DFT results

Ti3C2Si (space group P63/mmc), +0.5% uniaxial strain along [1-100] by r2SCAN → density of electronic states g(E) within roughly 0.4 eV on either side of the Fermi level 0.302 states/eV per atom, E(ε) − E(0) 0.293 meV/atom, uniaxial stress (+ tensile, − compressive) 1.694 GPa
ordered PtPdGe0.5Si0.5 (space group #8) by PBE → density of electronic states g(E) within roughly 0.4 eV on either side of the Fermi level 0.333 states/eV per atom
α-Ta5Si3 (space group #140) by r2SCAN+rVV10 → density of electronic states g(E) within roughly 0.4 eV on either side of the Fermi level 0.346 states/eV per atom
bismuth titanium aluminum oxide Bi3TiAl2O9 (space group #123), pressure: 4 GPa by PBEsol → density of electronic states g(E) within roughly 0.4 eV on either side of the Fermi level 0.181 states/eV per atom
tantalum vanadium carbide Ta3VC4 (space group #11), biaxially strained by -1% in the (001) plane by LAK → density of electronic states g(E) within roughly 0.4 eV on either side of the Fermi level 0.347 states/eV per atom
tungsten titanium oxide WTiO4 (space group #14), -1% strain applied along the [100] axis by PBEsol → density of electronic states g(E) within roughly 0.4 eV on either side of the Fermi level 0.549 states/eV per atom
HfZr2VSe8 (space group P3m1), on the lattice of HfZr2VS8 by rev-vdW-DF2 → density of electronic states g(E) within roughly 0.4 eV on either side of the Fermi level 0.350 states/eV per atom, electron spin polarization in an energy window around E_F 38.13 %, largest on-site spin moment 1.169 μ_B
Ti2TaNbAl12 (space group Pmmm), -2% uniaxial strain along [100] by r2SCAN → density of electronic states g(E) within roughly 0.4 eV on either side of the Fermi level 0.276 states/eV per atom, E(ε) − E(0) 4.103 meV/atom, uniaxial stress (+ tensile, − compressive) -3.930 GPa
Hf3CN2 (space group #12) by PBEsol → density of electronic states g(E) within roughly 0.4 eV on either side of the Fermi level 0.244 states/eV per atom
niobium tungsten molybdenum sulfide NbWMo2S8 (space group #25) by GFN1-xTB (tight binding) (remark: doubtful: it relaxed to a cell whose proportions differ from the given one's by over 8%) → density of electronic states g(E) within roughly 0.4 eV on either side of the Fermi level 0.293 states/eV per atom, Hill-averaged shear modulus G_H 23.74 GPa, E_VRH 62.11 GPa, Poisson's ratio (Hill) 0.308
W3TaS7Se (space group #156), in the W3VS7Se lattice by PBE+rVV10L → density of electronic states g(E) within roughly 0.4 eV on either side of the Fermi level 0.182 states/eV per atom
potassium iron selenide KFe2Se3 (space group #63) by AM05 → density of electronic states g(E) within roughly 0.4 eV on either side of the Fermi level 0.771 states/eV per atom, electron spin polarization in an energy window around E_F 14.08 %, largest on-site spin moment 2.513 μ_B; vs experiment: ordered moment 2.1 μB (for Fe, 5 K, neutron powder diffraction)
Hf5Nb3C8 (space group P4/mmm), P4/mmm order with 17% unlike pairs by r2SCAN → density of electronic states g(E) within roughly 0.4 eV on either side of the Fermi level 0.222 states/eV per atom
MoReS2Te2 (space group #44) by r2SCAN+rVV10 → density of electronic states g(E) within roughly 0.4 eV on either side of the Fermi level 0.408 states/eV per atom
AlB3As4 (space group #44) by vdW-DF → density of electronic states g(E) within roughly 0.4 eV on either side of the Fermi level 0.140 states/eV per atom
Ga4Al2N5P (space group #156), biaxially strained by +2.4% in the (0001) plane by PBE+D3(BJ)+SOC → density of electronic states g(E) within roughly 0.4 eV on either side of the Fermi level 0.038 states/eV per atom